First-principles data

Compound  Space group  System  observed  Method  Formation energy [eV per atom]
Na$_{2}$GeOS$_{2}$  No. 36  -  -  r2SCAN  -1.33
Zn$_{16}$SnSi$_{16}$Sb$_{31}$  No. 5  -  -  HSEsol  -0.01
CaCrTeO6  P-31c  -  -  r2SCAN+rVV10  -2.10
Ba$_{2}$Hg$_{5}$Sn$_{3}$  No. 72  -  -  r2SCAN+rVV10  -0.48
AlSbO$_{3}$  No. 148  -  -  r2SCAN+rVV10  -2.41
LiCa$_{4}$Ag$_{3}$  No. 25  -  -  r2SCAN+rVV10  -0.20
Cu$_{2}$ZnGeTe$_{2}$S$_{2}$  No. 5  -  -  r2SCAN+rVV10  -0.35
Cr$_{5}$SiB$_{2}$  No. 140  no spin  -  r2SCAN  -0.24
LiY$_{27}$B$_{53}$  No. 187  -  -  r2SCAN  -0.59
MnSiO$_{3}$  No. 15  -  MnSiO3 (P-1): formation enthalpy -315.7 kcal/mol (298 K, crystalline)  r2SCAN+U+rVV10  -2.69
InSbSe  No. 164  -  -  r2SCAN+rVV10  -0.41
rock-salt HfN  Fm-3m  -  formation enthalpy -369.2 kJ/mol (298.15 K)  r2SCAN  -1.92
orthorhombic RuTe$_{2}$  -  -  RuTe2 (Pa-3): formation enthalpy -121.1 kJ/mol (powder, 298.15 K, Knudsen effusion mass spectrometry at 860-1030 K)  r2SCAN  -0.40
Ba$_{6}$GeO$_{8}$  No. 225  -  -  r2SCAN  -2.51
Ba$_{3}$Lu$_{4}$O$_{9}$  No. 155  -  -  r2SCAN  -3.48
GaAlAsP  I212121  -  -  HSE06  -0.57